Q: What does HSE06 hybrid DFT give for Be3Hg2Se3Te2 in Cm (+2% strain along [010], no Poisson relaxation)?
A: The computed band gap is 1.38 eV.

Q: What does r2SCAN meta-GGA give for Bi4Se3 in C2/m?
A: The bulk modulus B is 23 GPa.

Task: estimate the HSE06 hybrid DFT result for VSrO2H in P4/mmm.
Answer: maximum local spin moment 1.766 Bohr magnetons
In experiments on it, the ordered moment is 1.56 μB (for V).

Task: estimate the HSE06 hybrid DFT result for GaZnMg in P6_3/mmc.
Answer: V/N 17.9 Å³/atom

Task: estimate the PET-OMat-S (machine-learned potential) result for WMo5Al2 in P-4m2.
Answer: bulk modulus B 220 GPa

Task: estimate the DD-RSH-CAM result for BaCdAsF in P4/nmm (+1.5% uniaxial strain along [001]).
Answer: computed smallest valence-to-conduction band gap at the same k-point 1.975 eV

Q: What does HSE06 hybrid DFT give for Zn3Ru2Y in P6/mmm?
A: The computed band gap is 0.00 eV.

Task: estimate the HSEsol result for Cu2Y2S5 in P4_2/m.
Answer: V/N 19.5 Å³/atom